First-principles data

| Compound | Symmetry | Case | expt. | Theory | Volume per atom [Å3/atom] |
|---|---|---|---|---|---|
| Fe3Si | Fm-3m | -2.4% uniaxial strain along [001] | unstrained Fe3Si (Fm-3m): volume 11.34 Å³/atom (diffraction) | LDA | 10.2 |
| Mg2 Te3 Zn1 | P6₃/mcm | - | - | SCAN | 27.5 |
| Ca1 In5 Li1 | P4/mmm | - | - | AM05 | 24.0 |
| ZrCo2P2 | P-3m1 | - | - | LDA | 13.5 |
| Pb1 Te2 Zn1 | P3m1 | - | - | LDA | 32.3 |
| K1 S1 | Immm | - | - | AM05 | 33.1 |
| InGa3SbAs3 | Amm2 | at 1 GPa | - | r2SCAN+D3(BJ) | 24.9 |
| D019 WCo₃ | P6₃/mmc | -3% biaxial strain in the (10-10) plane | unstrained WCo3 (P63/mmc): volume 11.69 Å³/atom (diffraction) | r²SCAN | 10.9 |